{"formula": "yttrium disilicide", "sg": "P6/mmm", "case": "+3.6% strain along the [1-100] axis, no transverse cell relaxation", "xc": "DFT (r2SCAN)", "mean distance to the nearest neighbour [Å]": 2.629, "shortest distance from Y to its first shell of neighbours [Å]": 3.094, "longest distance from Y to its first shell of neighbours [Å]": 3.164}
{"formula": "Si5C", "sg": "P3m1", "case": "+1.6% equibiaxial strain in (0001)", "xc": "DFT (r2SCAN)", "calculated band gap [eV]": 0.00}
{"formula": "L12 titanium trialuminide", "sg": "Pm-3m", "xc": "LAK", "density of states within about 0.2 eV of the Fermi level [states/eV per atom]": 0.544, "mean Fermi velocity [10⁵ m/s]": 5.510, "energy relative to the I4/mmm structure [meV/atom]": 22.30}
{"formula": "lanthanum yttrium selenide (La3YSe6)", "sg": "P3m1", "xc": "MACE-MPA-0 (machine-learned potential)", "elastic constant C44 [GPa]": 30.38, "Poisson's ratio (Hill average)": 0.371, "longitudinal speed of sound in a polycrystal [km/s]": 3.612, "transverse speed of sound in a polycrystal [km/s]": 1.635, "elastic Debye temperature [K]": 177.2}
{"formula": "intermetallic BaSr5Mg2Ag4", "sg": "I4/mmm", "xc": "PET-MAD-S 1.6 (machine-learned potential)", "formation energy [eV/atom]": -0.18}
{"formula": "intermetallic FeAuBi3", "sg": "P2_1/m", "xc": "hybrid DFT (HSE06)", "spin polarisation near the Fermi level [%]": 6.62, "largest spin moment on one atom [μB]": 3.022}
{"formula": "bismuth gallium telluride (BiGaTe3)", "sg": "Cmc2_1", "xc": "DD-PBE0", "calculated smallest direct gap [eV]": 1.330}
{"formula": "ordered ScTe0.5Se1.5", "sg": "P-4m2", "xc": "DFT (PBEsol)", "density [g/cm³]": 5.881, "mean distance to the nearest neighbour [Å]": 2.762, "lattice constant a [Å]": 4.021, "lattice constant c [Å]": 7.934, "mean distance from the Sc site to its 9 nearest neighbours [Å]": 2.947}
{"formula": "Hg7Se4Te3", "sg": "R3m", "xc": "DFT (r2SCAN)", "remark": "doubtful", "density of states within about 0.4 eV of the Fermi level [states/eV per atom]": 0.409}
{"formula": "vanadium zirconium tantalum germanide (VZrTa2Ge2)", "sg": "I4mm", "xc": "DFT (r2SCAN)", "volume [Å³/atom]": 17.5}
{"formula": "intermetallic Er4Au3Li", "sg": "P4/mmm", "xc": "DFT (PBEsol)", "remark": "not the ground state", "volume [Å³/atom]": 23.2}
{"formula": "intermetallic Ni2Cu2Al", "sg": "I4/mmm", "case": "-2% equibiaxial strain in (001)", "xc": "EAM (force field)", "volume [Å³/atom]": 12.7}
{"formula": "ordered CdS0.25Se0.75", "sg": "Cm", "xc": "DFT (r2SCAN)", "lowest optical phonon at the zone centre (negative if imaginary) [cm⁻¹]": 34.72}
{"formula": "beryllium lead zinc telluride (Be2PbZnTe4)", "sg": "P3m1", "xc": "DFT (r2SCAN)", "calculated band gap [eV]": 0.55}
{"formula": "intermetallic Ba2Au", "sg": "P-3m1", "xc": "PET-OMAD-S (machine-learned potential)", "elastic constant C11 [GPa]": 25.20, "elastic constant C12 [GPa]": 3.99, "elastic constant C13 [GPa]": 29.19, "elastic constant C33 [GPa]": 39.54, "elastic constant C44 [GPa]": 22.32}
{"formula": "Au2GeSSe2", "sg": "Cmc2_1", "xc": "PET-OMat-S (machine-learned potential)", "remark": "doubtful: it relaxed to a cell whose proportions differ from the given one's by over 8%", "formation energy [eV/atom]": -0.18}
{"formula": "lutetium scandium tantalum oxide (Lu3Sc3TaO12)", "sg": "R3", "xc": "DFT (PBEsol)", "transverse speed of sound in a polycrystal [km/s]": 3.004, "elastic Debye temperature [K]": 439.0}
{"formula": "SrAgSCl", "sg": "P4/nmm", "case": "+1.2% strain applied along the [001] axis", "xc": "PBE0", "calculated band gap [eV]": 2.89}
{"formula": "IrRh2Al3", "sg": "P4/mmm", "xc": "DFT (r2SCAN)", "volume [Å³/atom]": 13.3}
{"formula": "aluminum chloride", "sg": "R-3c", "xc": "hybrid DFT (HSE06)", "volume [Å³/atom]": 20.6, "experiment": "AlCl3 (C2/m): volume = 22.09 Å³/atom (diffraction)"}
{"formula": "MgCdSTe", "sg": "P3m1", "xc": "DFT (r2SCAN)", "volume [Å³/atom]": 29.1}
{"formula": "AgHSe", "sg": "Aem2", "xc": "r2SCAN+D3(BJ)", "calculated smallest direct gap [eV]": 1.909}
{"formula": "Sc4PAsBi2", "sg": "P2/m", "xc": "DFT (PBEsol)", "formation energy [eV/atom]": -1.09}
{"formula": "intermetallic Au3AgZn2", "sg": "P4/mmm", "case": "fixed Au3AgCu2 cell", "xc": "hybrid DFT (HSE06)", "calculated band gap [eV]": 0.00}
{"formula": "LaBrI2", "sg": "Cmcm", "case": "+3% biaxial (010) strain at constant perpendicular cell length", "xc": "rVV10", "energy relative to the unstrained cell [meV/atom]": 14.02, "mean in-plane stress, positive in tension [GPa]": 1.871}
{"formula": "V4CrFe", "sg": "P4/mmm", "case": "-1% biaxial strain in the (001) plane", "xc": "DFT-LDA", "density of states within about 0.2 eV of the Fermi level [states/eV per atom]": 0.637, "energy relative to the unstrained cell [meV/atom]": 3.563, "mean in-plane stress, positive in tension [GPa]": -4.810}
{"formula": "lithium actinium lead selenide (LiAcPb2Se4)", "sg": "I4/mmm", "xc": "DFT (r2SCAN)", "remark": "doubtful", "mean electronic relative permittivity": 10.77, "long-wavelength refractive index (mean over directions)": 3.281}
{"formula": "CsClI6", "sg": "R-3m", "xc": "DFT-LDA", "calculated smallest direct gap [eV]": 0.570}
{"formula": "magnesium mercury zinc selenide (Mg2HgZn5Se8)", "sg": "P3m1", "case": "-1.5% strain applied along the [11-20] axis", "xc": "GLLB-SC", "calculated smallest direct gap [eV]": 1.359}
{"formula": "Ga2Al2N3As", "sg": "P3m1", "case": "at 10 GPa", "xc": "DFT (r2SCAN)", "calculated band gap [eV]": 0.00}
{"formula": "InAl3As3N", "sg": "Pm", "xc": "r2SCAN+SOC", "density of states within about 0.2 eV of the Fermi level [states/eV per atom]": 0.070}
{"formula": "intermetallic MoRh6Al", "sg": "P4/mmm", "xc": "DFT (r2SCAN)", "formation energy [eV/atom]": -0.42}